r²SCAN run on RbIr4Sb12 [Im-3] finished: volume = 24.6 Å³/atom
r²SCAN run on AgCdAlTe3 [I-42d] finished: volume = 32.1 Å³/atom
r2SCAN+rVV10 run on MnTa2S4 [P-3m1] finished: volume = 17.1 Å³/atom
r²SCAN run on InO(OH) [Pmn21] finished: volume = 10.0 Å³/atom [measured: volume = 9.80 Å³/atom (diffraction)]
r²SCAN run on LiCd2InSe4 [Cm] finished: volume = 27.6 Å³/atom
r2SCAN+rVV10 run on EuCd2I6 [P-31m] finished: volume = 38.9 Å³/atom
r2SCANh run on Ge3P4 [P-43m] finished: volume = 20.4 Å³/atom
r²SCAN run on CsK2Sc(PO4)2 [P-3m1] finished: volume = 14.7 Å³/atom [measured: volume = 14.72 Å³/atom (293 K, diffraction)]